With r2SCAN, we obtain for alpha-cristobalite silica (P41212, #92) (-0.5% isotropic strain within the (001) plane) a volume per atom of 14.2 A^3/atom. When unstrained SiO2 (P41212) is measured, the volume is 14.35 Å³/atom (diffraction). Calculations on TiCu3Zn4 (P4/mmm, #123) with PBEsol yield a single-crystal elastic constant C33 of 150.7 GPa, a single-crystal elastic constant C44 of 94.09 GPa, an isotropic Poisson ratio (VRH) of 0.327, a longitudinal sound velocity v_l (polycrystalline) of 4.971 km/s, a v_t (polycrystal) of 2.518 km/s and a Debye characteristic temperature from elastic data of 357.2 K. Calculations on MgAgBi (P4/nmm, #129) with WC yield a volume per atom of 23.5 A^3/atom. With PET-OMat-S+D3(BJ) (machine-learned potential), we obtain for Ba3SrNb2O9 (P-3m1, #164) (+1.2% isotropic strain within the (0001) plane) an energy relative to the unstrained structure of 2.418 meV atom⁻¹ and a mean in-plane stress σ_∥ (positive = tensile) of 2.065 GPa. With rVV10, we obtain for W2MoS6 (Cm) (+1.2% biaxial strain in the (001) plane) a volume per atom of 18.9 A^3/atom. Calculations on InGa2AlN2P2 (Pm) with MS1 yield a volume per atom of 16.5 A^3/atom. With r2SCAN, we obtain for TaWMo2P4 (Amm2, #38) a lattice constant a of 3.217 angstrom, a b of 6.500 angstrom, a length of lattice vector c of 11.29 angstrom, a calculated density of 9.574 g/cc and a mean NN distance of 2.466 angstrom. With PET-OMat-S (machine-learned potential), we obtain for Ti4W5 (P-3m1, #164) a bulk modulus K of 178 GPa.